{"compound": "MgCdSe₂", "space_group": "Cmmm", "method": "r2SCAN+rVV10", "magnetic moment [μB/atom]": 0.00}
{"compound": "KAuO₂", "space_group": "Cmcm", "lab value": "KAuO2 (Pmmm): density 7.06 g/cm³ (X-ray powder diffraction)", "method": "PBE", "density [g/cm³]": 5.17, "energy above competing phases [meV/atom]": 35, "cohesive energy [eV/atom]": 3.33}
{"compound": "LuPdPb", "space_group": "F4̄3m", "method": "r2SCAN", "calculated band gap [eV]": 0.00}
{"compound": "Cs₂SnGeBr₆", "space_group": "Fm3̄m", "method": "r2SCAN+rVV10", "magnetic moment [μB/atom]": 0.00}
{"compound": "MnV4O5", "space_group": "C2/m", "method": "r2SCAN+U", "formation energy [eV/atom]": -2.07}
{"compound": "BaPtTe", "space_group": "P2₁3", "method": "r2SCAN+rVV10", "density [g/cm³]": 8.52, "energy above competing phases [meV/atom]": 279, "cohesive energy [eV/atom]": 4.75}
{"compound": "MgTi₂B₆", "space_group": "P6/mmm", "method": "PBE", "volume [Å³/atom]": 8.9}
{"compound": "YCoNi₄Si₃", "space_group": "Cmcm", "method": "r2SCAN", "volume [Å³/atom]": 13.3}
{"compound": "Cs₂RbAuGe₄", "space_group": "Pmn2₁", "method": "r2SCAN+rVV10", "formation energy [eV/atom]": -0.33}
{"compound": "Cs₂MgI₃Br", "space_group": "Immm", "method": "r2SCAN+rVV10", "calculated band gap [eV]": 3.59}
{"compound": "CaLa₂B₂N₄", "space_group": "Immm", "method": "r2SCAN", "volume [Å³/atom]": 14.1}
{"compound": "α-NaSbS₂", "lab value": "NaSbS2 (P-1): volume 23.95 Å³/atom (diffraction)", "method": "r2SCAN", "volume [Å³/atom]": 24.4}
{"compound": "K₂Na₃TlO₄", "space_group": "P2₁/m", "method": "r2SCAN", "formation energy [eV/atom]": -1.33}
{"compound": "Ta₃Ge₂", "space_group": "P4/mbm", "method": "r2SCAN", "bulk modulus [GPa]": 204}
{"compound": "LiCuFe₂S₄", "space_group": "P1̄", "system": "transition: Néel", "method": "r2SCAN fit to orders", "Curie-Weiss temperature by the fit to orders [K]": -1599}
{"compound": "RhPdAg2Zn4", "space_group": "P4/mmm", "method": "r2SCAN", "density [g/cm³]": 9.75, "energy above competing phases [meV/atom]": 45, "cohesive energy [eV/atom]": 2.94, "states at Fermi level [per eV per atom]": 0.24}